First-principles data

Calculations on tetragonal Na2BaSiSe4 (space group I-42m) with PBEsol+D3 yield a formation energy of -1.3 eV/atom.
Calculations on Au2AgSn4 (space group R-3m) with AM05 (remark: doubtful: it includes the strain energy of another functional's geometry) yield a formation energy of -0.1 eV/atom.
Calculations on hexagonal HfCuSn (space group P6_3mc) with GGA-PBEsol yield a formation energy of -0.3 eV/atom.
With SCAN+rVV10, we obtain for FeCoNi4 (space group Pmmm) (remark: doubtful: it includes the strain energy of another functional's geometry) a formation energy of -0.1 eV/atom.
Calculations on monoclinic AuAsSe4 (space group C2/c) with LDA (remark: doubtful: it includes the strain energy of another functional's geometry) yield a formation energy of 0.1 eV/atom.
Calculations on tetragonal BaZnGa2Ge (space group I-4m2) with BLYP (remark: doubtful: it includes the strain energy of another functional's geometry) yield a formation energy of -0.3 eV/atom.
Calculations on monoclinic ordered PtS0.75Se0.75Te0.5 (space group Cm) with LDA (remark: doubtful: it includes the strain energy of another functional's geometry) yield a formation energy of -0.4 eV/atom.
Calculations on rhombohedral BiAlCl6 (space group R-3) with vdW-DF-cx yield a formation energy of -1.4 eV/atom.
Calculations on tetragonal PtCo2Ge2 (space group P4/mbm) with MACE-MPA-0 (machine-learned potential) yield a formation energy of -0.2 eV/atom.
Calculations on hexagonal Co3GaGe2 (space group P6/mmm) with HSE (remark: doubtful: it includes the strain energy of another functional's geometry) yield a formation energy of -0.1 eV/atom.
Calculations on Pb2CdSn3S6 (space group C2/m) with r²SCAN (remark: doubtful: it includes the strain energy of another functional's geometry) yield a formation energy of -0.5 eV/atom.
With WC, we obtain for cubic TiCuFeAl (space group F-43m) a formation energy of -0.3 eV/atom.
With SevenNet-l3i5 (machine-learned potential), we obtain for orthorhombic ordered Sc0.5Ga0.5YN2 (space group Cmmm) a formation energy of -1.2 eV/atom.
Calculations on rhombohedral Pd6In (space group R-3) with PET-OMat-S (machine-learned potential) yield a formation energy of -0.1 eV/atom.
With LDA, we obtain for orthorhombic NiAg (space group Pmma) (ferromagnetic) (remark: doubtful: it includes the strain energy of another functional's geometry) a formation energy of 0.3 eV/atom.
With r²SCAN, we obtain for orthorhombic Be8HfNb3 (space group Fmmm) a formation energy of -0.2 eV/atom.
When C4H10N2O4 (P21/c) is measured, the formation enthalpy is -528.4 kJ/mol for C2H5NO2 (298.15 K, Active Thermochemical Tables evaluation). Calculations on monoclinic C4H10N2O4 (space group P2_1/c) with r2SCAN+D3(BJ) yield a formation energy of -0.7 eV/atom.
With LDA, we obtain for orthorhombic Pd5Sn (space group Pmmn) (remark: doubtful: it includes the strain energy of another functional's geometry) a formation energy of -0.4 eV/atom.
Calculations on orthorhombic TaMo3Te8 (space group Imm2) with vdW-DF2 (remark: doubtful: it includes the strain energy of another functional's geometry) yield a formation energy of 0.0 eV/atom.
With RPA@r2SCAN, we obtain for tetragonal Zn2NF (space group I4_1/amd) a formation energy of -0.9 eV/atom.
With r²SCAN, we obtain for Sn4Se3S (space group C2) a formation energy of -0.2 eV/atom.
Calculations on trigonal ScSnIO6 (space group P312) with WC yield a formation energy of -1.5 eV/atom.
Calculations on trigonal Cd4Zn2S3Te3 (space group P3m1) with PET-OMat-S+D3(BJ) (machine-learned potential) yield a formation energy of -0.5 eV/atom.
Calculations on orthorhombic SrGeZnSb2 (space group Cmc2_1) with r²SCAN yield a formation energy of -0.4 eV/atom.
With GGA-PBEsol, we obtain for triclinic ordered MgSnTe0.75S0.25Se (space group P1) a formation energy of -0.7 eV/atom.
Calculations on hexagonal V2GaB (space group P6_3/mmc) with r2SCAN+SOC yield a formation energy of -0.4 eV/atom.
With r²SCAN, we obtain for monoclinic TaNb2Al12 (space group Cm) a formation energy of -0.2 eV/atom.
With GGA-PBEsol, we obtain for orthorhombic CaCe3Se4 (space group Cmmm) a formation energy of -1.8 eV/atom.
Calculations on tetragonal SrCuIn3 (space group I4mm) with HSE yield a formation energy of -0.3 eV/atom.
Calculations on orthorhombic Ti3NiGe2Si2 (space group Pmm2) with GGA-PBEsol yield a formation energy of -0.5 eV/atom.
Calculations on orthorhombic Ta3W2Mo3 (space group Pmmm) with LDA (remark: doubtful: it includes the strain energy of another functional's geometry) yield a formation energy of -0.1 eV/atom.
With HSE, we obtain for monoclinic Ta3CoBi (space group P2_1/m) a formation energy of 0.2 eV/atom.